## cubic perovskite LaAlO3, -1% uniaxial deformation along [001]
PBEsol+D4 results
cell volume per atom: 10.6 Å^3/atom
observed: unstrained LaAlO3 (Pm-3m): volume = 11.08 Å³/atom (diffraction)